First-principles data

vdW-DF-cx run on La₂Ir₂Cu in Immm (remark: doubtful: it includes the strain energy of another functional's geometry) finished: formation energy from the elements = -0.51 eV/atom
AM05 run on Cu₃Si₂ in R-3m finished: formation energy from the elements = -0.01 eV/atom
PET-OMat-S (machine-learned potential) run on TiSn₃S₇Se in R3m finished: cell volume per atom = 23.9 A^3/atom
DFT (r2SCAN) run on AgReO₄ in I-4 (remark: without LO-TO splitting) finished: highest optical phonon frequency at Γ = 976 cm⁻¹; vs lab value: AgReO4 (I41/a): highest zone-centre phonon = 943 cm⁻¹ (powder, Raman)
vdW-DF3-opt1 run on SnPb₂O₄ in P1 finished: calculated VBM–CBM gap = 1.89 eV
SevenNet-0 (machine-learned potential) run on BaCaBi₂O₄I₂ in Amm2, (001) plane strained biaxially by +1% finished: cell volume per atom = 24.7 A^3/atom
DFT (PBEsol) run on Sn₃Pb₃S₂Se₄ in C2 finished: minimum optical phonon frequency ω_min at the Γ point (imaginary modes negative) = 29.83 cm⁻¹
evGW0@PBEsol run on Ga₂AlAs₃ in Cmc2₁ finished: calculated VBM–CBM gap = 1.64 eV
hybrid DFT (HSE06) run on Hf₂Mo in I4/mmm, keeping the Ti₂Mo lattice finished: D(E) averaged from about 0.2 eV below to about 0.2 eV above EF = 1.008 states/eV per atom, mean Fermi speed = 4.264 10⁵ m/s
TM run on alpha-KrF₂ in I4/mmm, at a pressure of 2 GPa finished: calculated minimum vertical band gap = 3.597 eV
RPA@r2SCAN run on MgHfNi2 in Fm-3m finished: formation energy from the elements = -0.33 eV/atom
PET-OMAD-S (machine-learned potential) run on Cu2InGaS4 in I-4, -0.75% uniaxial strain along [110] finished: cell volume per atom = 19.4 A^3/atom
PET-OMat-S (machine-learned potential) run on K2CuAs in Cmcm finished: formation energy from the elements = -0.35 eV/atom
PET-MAD-S 1.6 (machine-learned potential) run on Ba₂Cd₃Ge in R-3m (remark: without LO-TO splitting) finished: highest optical phonon frequency at Γ = 140 cm⁻¹
DFT (r2SCAN) run on CrB-type NbB finished: longest center-to-vertex distance in the B coordination polyhedron = 1.884 angstrom
CHGNet 0.3.0 (machine-learned potential) run on Ti₄Cr in I4/m, (001) plane strained biaxially by -3% finished: total energy per atom referenced to zero strain = 4.600 meV atom⁻¹, direction-averaged in-plane stress σip (positive for tension) = -1.479 GPa
MACE-MPA-0 (machine-learned potential) run on Mg₂Ge₂As₃P in C2 finished: cell volume per atom = 24.7 A^3/atom
DFT (r2SCAN) run on CsC₂O₂ in C2/m finished: a = 11.12 angstrom, cell parameter along the b axis = 7.018 angstrom, cell length c = 4.835 angstrom, mass density = 3.328 g/cc, average nearest-neighbor distance ⟨dNN⟩ = 1.611 angstrom, interaxial angle β in the conventional cell = 92.26 degrees; vs lab value: a = 11.177, b = 7.045, c = 4.742 Å (295 K, X-ray powder diffraction, on the paper's own axes)
MACE-MPA-0 (machine-learned potential) run on CaAu₂AgZn₂ in P-3m1 finished: G_Hill = 23.09 GPa, Hill-averaged Young's modulus = 61.02 GPa, single-crystal elastic constant C11 = 116.9 GPa, single-crystal elastic constant C12 = 64.71 GPa, single-crystal elastic constant C13 = 38.04 GPa, single-crystal elastic constant C33 = 54.54 GPa
rev-vdW-DF2 run on HgSe in R3m, on the lattice of CdSe finished: calculated VBM–CBM gap = 0.00 eV; vs lab value: unstrained HgSe (F-43m): band gap = 0.0 eV (zero-gap material)
DFT (LDA) run on Ag₂AsS₃ in Imm2 finished: cell volume per atom = 21.0 A^3/atom
EAM (force field) run on L10 AuCu, uniaxial ε_[110] = +2%, ε⊥ = 0 finished: minimum optical phonon frequency ω_min at the Γ point (imaginary modes negative) = 130.2 cm⁻¹
WC run on NiAl in P3m1 finished: formation energy from the elements = -0.27 eV/atom; vs lab value: NiAl (Pm-3m): formation enthalpy = -118 kJ/mol
r2SCAN+D3(BJ) run on ZrSn₂S₂Se₄ in P3m1 (remark: without LO-TO splitting) finished: highest optical phonon frequency at Γ = 324 cm⁻¹
hybrid DFT (HSE06) run on Nb₃PtN in Pmmm finished: cell volume per atom = 14.7 A^3/atom
DFT (PBEsol) run on BaSrCuAs2 in Cmc21, +1.5% shear strain between [001] and [010] finished: D(E) averaged from about 0.2 eV below to about 0.2 eV above EF = 0.613 states/eV per atom, total energy per atom referenced to zero strain = 0.360 meV atom⁻¹, shear component of the stress tensor = 0.292 GPa
r2SCAN+rVV10 run on NiIr₃Co₄ in C222 finished: magnetization M = 1.18 μ_B/atom
DFT (PBEsol) run on Mg4LaZn in P4/mmm (remark: without LO-TO splitting) finished: highest optical phonon frequency at Γ = 256 cm⁻¹
DFT (PBEsol) run on Zn3PI3 in Pm finished: hole effective mass (harmonic mean over directions) = 0.613 m0, G_Hill = 15.61 GPa, Hill-averaged Young's modulus = 39.66 GPa, Poisson's ratio (Voigt–Reuss–Hill average) = 0.270, polycrystalline P-wave velocity = 3.154 km/s
HSE06+D3 run on SiH₃I in Pmn2₁, at a pressure of 1.5 GPa finished: cell volume per atom = 17.5 A^3/atom; vs lab value: SiH3I (P21/c) at ambient pressure: volume = 19.59 Å³/atom (diffraction)
DFT (r2SCAN) run on Al5PBi2Sb2 in R3m, +1.6% biaxial strain in the (0001) plane, other dimensions held finished: minimum optical phonon frequency ω_min at the Γ point (imaginary modes negative) = 31.43 cm⁻¹
hybrid DFT (HSE06) run on Rb₂SnCl₂I₄ in C2/m finished: cell volume per atom = 41.0 A^3/atom